Computed values

| Crystal | Symmetry | System | Functional | Computed band gap [eV] | measured |
|---|---|---|---|---|---|
| Hf2TaSi2 | P4/mbm | - | OFR2 | 0.0 | - |
| Al7As4Sb3 | R3 | - | PBEsol0 | 2.4 | Al7As4Sb3 (alloy, F-43m): band gap 1.64 eV (film, photocurrent spectrum) |
| hexagonal barium fluoride | - | external pressure of 4 GPa | HSE | 7.9 | BaF2 (Fm-3m) at ambient pressure: band gap 10.5 eV |
| Cs2PbTe2 | Ibam | -2.4% biaxial strain in the (001) plane | evGW@r2SCAN | 2.8 | - |